Simulation summary

| Formula | Symmetry | Case | Method | Remark | Result | experiment |
|---|---|---|---|---|---|---|
| germanium grown at 900 °C under a hydrogen partial pressure of 10^−6 bar with gallium and tin concentrations of 10^19.92 and 10^20 cm⁻³ respectively | - | - | r2SCAN | - | log₁₀ of the valence-band hole concentration in cm⁻³ 19.92; EA − EV 0.00847 eV; supersaturation in energy terms -0.376 eV | - |
| HF with HCO₂H additive (235 °C, 3000 Pa) | - | - | PBE-D3 | the pressure is the additive's, beside 1,000 Pa of HF | helper saddle energy (nitride) -0.55 eV; additive-assisted fraction of nitride ER 0.93; co-reactant-assisted TS energy on oxide 0.03 eV; log₁₀ S (selectivity for nitride) 4.24 | - |
| CaGaC3 | P6/mmm | - | a learned potential, on slabs that it relaxed and DFT didn't | - | ⟨γ⟩_Wulff (MLIP-relaxed slabs, not DFT-relaxed) 1.19 J/m2; fractional contribution of the dominant facet family to the Wulff surface area, using MLFF-relaxed rather than DFT-relaxed slabs 45 %; flatness of the Wulff construction from slabs optimized with a machine-learned interatomic potential and not with DFT 3.01; elongation of the Wulff construction from slabs optimized with a machine learning interatomic potential but not with DFT 1; Wulff particle sphericity Ψ (surface slabs relaxed by a machine-learning force field, not DFT) 0.78 | - |
| WReSiB | I4₁/amd | - | r2SCAN meta-GGA | - | net magnetic moment μ 0.00 μ_B/atom | - |
| Rb₂ZnO₂ | Ibam | - | HSE06 hybrid DFT | - | calculated smallest direct band-gap energy Eg,dir 3.57 eV | - |
| La2C2Cl | C2/m | - | r2SCAN+rVV10 | - | net magnetic moment μ 0.00 μ_B/atom | - |
| Y₂Rh₂Al | C2/c | (11-1)-oriented surface | RPBE | on (11−1), nearest to Rh and Y | Ea(N₂(g) dissociative adsorption, RPBE) 0.08 eV; DFT-RPBE N₂ dissociation barrier relative to the adsorbed molecule 0.90 eV; ETS for N₂ dissociation in RPBE 0.08 eV; DFT-RPBE energy of side-by-side N₂ dissociation products -0.83 eV | - |
| Bi(IO₃)₂Br | C2 | (10-1)-oriented surface, against: InP | band alignment (HSE06, as a correction to r2SCAN+rVV10) | - | barrier height for electron injection from InP (HSE06) 0.18 eV; HSE06 valence band offset (hole barrier) from InP 2.08 eV; lowest carrier injection barrier from InP calculated with the HSE06 hybrid functional 0.18 eV | - |
| BaAl2O4 | P6322 | - | r2SCAN+rVV10 | - | mean atomic volume 14.7 Å^3/atom | volume = 14.82 Å³/atom (diffraction) |
| Ce₂N₂Te | I4/mmm | (001)-oriented surface, different surface termination | r2SCAN+rVV10 | may be polar | E_surf 1.54 J/m2 | - |
| calculated GaInSb₂ structure | - | - | HSE with spin-orbit coupling, exact exchange interpolated by composition | - | min(ΔEΓX, ΔEΓL) 0.324 eV | - |
| MgO2 | Pa-3 | compare: mixture | RPBE | - | V0 (RPBE) 10.15 Å^3/atom; energy of formation E_f at the RPBE level -1.507 eV per atom | formation enthalpy = -148.9 kcal/mol (298 K) |
| Na2Sc4Pd5 | I4/mmm | (001) surface | r2SCAN+rVV10 | - | vacuum work function 2.63 eV | - |
| Cu/Ir(111) under +1.5% strain at 400 °C | - | - | PBE | - | lowest energy of exchange with the subsurface layer 0.80 eV; adsorption energy (ΔE_ads) for CO -1.06 eV; metal–adsorbate stretching frequency of CO adsorbed atop 420 cm^-1; vibrational frequency of the C–O stretch of CO on the atop site 2047 cm^-1 | - |
| titanium dioxide | I-42d | - | r2SCAN+rVV10 | - | m*_DOS,e 1.78 m_0; electron effective mass in the lightest direction 1.17 m_0; largest principal value of the conduction-band effective mass tensor 1.40 m_0; CB to CB+1 separation ΔE at the CBM k-point 0.31 eV; hole DOS mass 8.07 m_0; mh* along the lightest direction 1.94 m_0 | TiO2 (anatase, I41/amd): electron mass = 1 m_e (approximate), hole mass = 0.8 m_e (298 K) |
| NaZn3AlS5 | Pmn21 | (010) surface | r2SCAN+rVV10 | - | ionization energy 3.94 eV | - |
| NpN | Fm-3m | (100) surface | RPBE | - | DFT-RPBE energy of side-by-side H₂ dissociation products 0.60 eV | - |
| La₂LuScO₆ | R3 | (01-12)-oriented surface | r2SCAN meta-GGA | - | E_surf 0.95 J/m2 | - |
| La₂Ir₅B₄ | Fmmm | - | r2SCAN meta-GGA | - | density 13.37 g/cm³; signed distance to the hull of all other phases (positive above) -15 meV/atom; crystal binding energy relative to isolated atoms 7.01 eV per atom; density of states at the Fermi level 0.26 per eV per atom | - |
| YPd₂Ga₃ | P6/mmm | (10-10)-oriented surface | RPBE | - | adsorption energy of intact CH₄ (RPBE) -0.06 eV; DFT-RPBE energy of side-by-side CH₄ dissociation products 0.69 eV | - |
| Bi impurity in the Si(001) surface at As chemical potential Δμ = −0.06 eV | - | - | r2SCAN | - | surface energy (E_surf) 0.469 J/m2; surface-clearing potential -0.972 eV; absolute chemical potential offset from the nearest phase boundary 0.91 eV; energy of the segregated relative to the unsegregated state -1.96 eV | - |
| ⅔ H + ⅓ NH2 on the Si face of 3C-SiC(111) | - | - | LDA | counted from the hydrogen-terminated face | induced surface stress 0.000492 N/m | - |
| Y₂AcPd | Pnma | - | r2SCAN meta-GGA | - | mean atomic volume 31.3 Å^3/atom | - |
| OsZn₂H₆ | P2₁/c | - | r2SCAN meta-GGA | - | ΔEf -0.04 eV per atom | - |